| Crystal | Space group | Case | Functional | Result | experimental value |
|---|---|---|---|---|---|
| diphosphorus trisulfide (P2S3) | Pmn21 | - | r2SCAN + SOC | spin splitting ΔEVB 21 meV; SOC-induced conduction-band spin splitting 10 meV | - |
| BaAgRu2O8 | C2/m | - | r2SCAN | EFG tensor eigenvalue Vzz for Ag -3.42 ×10²¹ V/m²; electric field gradient asymmetry η at the silver nucleus 0.33; EFG tensor eigenvalue Vzz for Ba -18.8 ×10²¹ V/m²; electric field gradient asymmetry η at the barium nucleus 0.12; Ba quadrupolar coupling constant CQ (absolute value) 107 MHz; highest NQR transition frequency for Ba 53.7 MHz | - |
| SrInF5 | C2/c | - | r2SCAN | average Bader volume of Sr 17.3 Å³; average Bader volume of In 11.3 Å³; average Bader volume of F 17.8 Å³ | - |
| nickel subsulfide (Ni3S2) | P-421m | - | r2SCAN | volume 13.3 Å3/atom | Ni3S2 (R32): volume = 13.60 Å³/atom (diffraction) |
| C20H28N2O10 | P-1 | - | r2SCAN+rVV10 | volume 8.4 Å3/atom | - |
| Ba2RhAuZn6 | Fm-3m | - | r2SCAN | volume 23.6 Å3/atom | - |
| Zr2CuAuGa2 | P3m1 | - | HSE06 | calculated band-gap energy 0.00 eV | - |
| GdYScSbO7 | Imma | 121Sb Mössbauer spectrum | r2SCAN | isomer shift (IS) at the Sb site relative to InSb 8.21 mm/s; Sb quadrupole coupling constant -5.14 mm/s; EFG tensor eigenvalue Vzz for Sb 11.7 ×10²¹ V/m²; electric field gradient asymmetry η at the antimony nucleus 0.34 | - |
| KMg3(CO3)4 | R32 | - | r2SCAN | net spin moment 0.05 μB per atom | - |
| V2CS2 | R-3m | - | r2SCAN+rVV10 | position of the reflectivity dip 460 nm; reflectance R(λ_dip) 40 % | - |
| YRh2Ir | R-3m | - | r2SCAN | volume-normalized absorption cross section of a small nanosphere in water (400–700 nm) 12 μm²/μm³; volume-normalized absorption cross section of a small nanosphere in water (700–1350 nm) 3.0 μm²/μm³ | - |
| SnN2Se2 | C2/m | - | r2SCAN+rVV10 | calculated min. direct gap 1.41 eV; calculated SOC-corrected band gap 1.03 eV | - |
| LiSnSbS4 | Imma | - | r2SCAN | closest Li–S contact distance 2.42 angstrom; closest Sn–S contact distance 2.54 angstrom; closest Sb–S contact distance 2.74 angstrom | - |
| VWNi6 | Pmm2 | - | r2SCAN | EFG tensor eigenvalue Vzz for V 1.61 ×10²¹ V/m²; electric field gradient asymmetry η at the vanadium nucleus 0.65; V quadrupolar coupling constant CQ (absolute value) 2.03 MHz; highest NQR transition frequency for V 0.415 MHz; EFG tensor eigenvalue Vzz for W 7.63 ×10²¹ V/m²; electric field gradient asymmetry η at the tungsten nucleus 0.42 | - |
| Ta3GeC2 | P63/mmc | - | r2SCAN | closest Ta–C contact distance 2.18 angstrom; closest Ta–Ge contact distance 2.75 angstrom | - |
| Ag7PSe6 | P213 | - | r2SCAN | closest P–Se contact distance 2.22 angstrom; closest Ag–Se contact distance 2.51 angstrom | - |